Calculations on rhombohedral ordered Ga0.5Al0.5N (R3m, rhombohedral) with DFT-LDA yield a formation energy of -0.56 eV/atom.
Calculations on tetragonal LuBiAl2O6 (P4/mmm, tetragonal) (at 7.5 GPa) with GGA-PBE yield a lattice constant a of 5.227 Å, a lattice constant c of 3.685 Å, a density of 8.807 g/cm³, a mean distance to the nearest neighbour of 1.995 Å, a shortest distance from O to its first shell of neighbours of 1.843 Å and a longest distance from O to its first shell of neighbours of 1.849 Å.
With GGA-PBEsol, we obtain for tetragonal BaCaTi2O6 (P4/mmm, tetragonal) a theoretical band gap of 1.82 eV.
Calculations on trigonal ZrMoCN (P-3m1, trigonal) (+3% biaxial strain in the (0001) plane) with r²SCAN yield a density of states within about 0.2 eV of the Fermi level of 0.541 states/eV per atom.
Calculations on rhombohedral germanium selenide with MACE-MPA-0 (machine-learned potential) yield an elastic constant C44 of 16.30 GPa, a Poisson's ratio (Hill average) of 0.286, a longitudinal speed of sound in a polycrystal of 3.053 km/s, a transverse speed of sound in a polycrystal of 1.671 km/s and an elastic Debye temperature of 193.6 K.
Calculations on Cd5S3Se2 (R3m) (at 4 GPa) with vdW-DF2 yield a theoretical smallest direct gap of 0.522 eV.
Calculations on triclinic ReSSe (P-1, triclinic) (+1% biaxial strain in the (001) plane) with PBE+D3(BJ) yield a volume of 19.2 Å³/atom.
Calculations on hexagonal TaPI (P-6m2, hexagonal) (P-6m2 order with 5% unlike pairs) with PBE+D3(BJ) yield a formation energy of -0.26 eV/atom.
With GGA-PBE, we obtain for Co3Sn2S2 (R-3m) (no spin) a volume of 15.7 Å³/atom. In the lab, Co3Sn2S2 (R-3m) shows a volume of 15.54 Å³/atom (diffraction).
Calculations on BN (P-6m2) (+1% biaxial strain in the (0001) plane) with DFT-LDA yield an energy relative to the unstrained cell of 5.918 meV/atom and a mean in-plane stress, positive in tension of 10.64 GPa.
Calculations on trigonal ordered ZnS0.5Te0.5 (P3m1, trigonal) with PET-OMat-S (machine-learned potential) yield a lowest optical phonon at the zone centre (negative if imaginary) of 42.08 cm⁻¹.
With MACE-MPA-0 (machine-learned potential), we obtain for monoclinic LuAlNb2O8 (Cm, monoclinic) a volume of 13.8 Å³/atom.